Simulation summary

- In1 La1 S2 (space group R3̄m, #166): r2SCAN mean atomic volume 29.0 Å^3/atom
- C6 F4 I2 (space group P2₁/c, #14): rVV10 mean atomic volume 17.2 Å^3/atom [experiment: volume 17.39 Å³/atom (180 K, diffraction)]
- Ag1 Al1 Mo3 Ru3 (space group Pmm2, #25): r2SCAN mean atomic volume 14.9 Å^3/atom
- ordered Zn₀.₂Hg₀.₈Se₀.₄Te₀.₆ (space group I4̄m2, #119), (001) plane strained biaxially by +1%: r2SCAN mean atomic volume 31.9 Å^3/atom
- ordered CdAl₀.₅In₁.₅O₄ (space group R3̄m, #166): r2SCAN+rVV10 mean atomic volume 12.9 Å^3/atom
- B3 Ta3 W1 (space group R3m, #160), +0.75% [0001] uniaxial strain: PBEsol mean atomic volume 12.7 Å^3/atom
- Ag1 Mo1 (space group Pmma, #51): SevenNet-0 (machine-learned potential) mean atomic volume 16.3 Å^3/atom
- B6 Bi1 P3 Sb2 (space group P3m1, #156): MACE-MPA-0 (machine-learned potential) mean atomic volume 15.4 Å^3/atom
- TiSe3 (space group Cmcm), -2.4% biaxial strain in the (010) plane: GFN1-xTB (tight binding) mean atomic volume 18.1 Å^3/atom
- Mn13Fe3 (space group Amm2), +2.4% biaxial strain in the (100) plane: r2SCAN (remark: doubtful: it relaxed to a cell whose proportions differ from the given one's by over 8%) mean atomic volume 14.6 Å^3/atom
- TlSe-type In₀.₅Ga₀.₅Te (space group I4/mcm, #140), +2% [100] uniaxial strain: MACE-MPA-0 (machine-learned potential) mean atomic volume 31.7 Å^3/atom
- Co3 Mo2 Ni1 Pt2 (space group I4̄m2, #119): PET-OMat-S (machine-learned potential) mean atomic volume 13.0 Å^3/atom
- ordered RbAu₃Sn₀.₅Si₀.₅ (space group R3m, #160): PET-OMat-S (machine-learned potential) mean atomic volume 26.4 Å^3/atom
- Pd1 Si2 Zr2 (space group Immm, #71), +2% [010] uniaxial strain: PBEsol mean atomic volume 16.8 Å^3/atom
- antiperovskite Sr₃GeO (space group Pnma, #62), under an applied pressure of 6 GPa: PBEsol mean atomic volume 22.9 Å^3/atom [experiment: Sr3GeO (Pnma) at ambient pressure: volume 25.73 Å³/atom (diffraction)]
- Co3 Cu2 Ni2 (space group R3m, #160), under an applied pressure of 9 GPa: EAM (force field) mean atomic volume 10.7 Å^3/atom
- Co4 Cr1 Ga3 (space group Pmmm, #47): r2SCAN (remark: doubtful) mean atomic volume 11.7 Å^3/atom
- Li2 Re1 S3 (space group R3̄c, #167): PBEsol mean atomic volume 14.3 Å^3/atom
- Co2 Ni4 Pt1 (space group Imm2, #44): EAM (force field) mean atomic volume 11.4 Å^3/atom
- ordered In₀.₇₅Ga₀.₂₅P₀.₂₅As₀.₇₅ (space group Cm, #8), (001) plane strained biaxially by +2%: r2SCAN mean atomic volume 26.9 Å^3/atom
- CoTi2Te4 (space group C2/m): r2SCAN mean atomic volume 22.4 Å^3/atom
- Fe1 Mn2 Pd2 Pt1 (space group P4mm, #99): MACE-MPA-0 (machine-learned potential) (remark: not the ground state) mean atomic volume 14.8 Å^3/atom
- ordered Mg₀.₅Cd₀.₅Se (space group I4̄2d, #122): HSE06 mean atomic volume 27.6 Å^3/atom
- Mn1 Pd11 (space group Immm, #71), AFM, alternating (110) planes: PBEsol mean atomic volume 14.5 Å^3/atom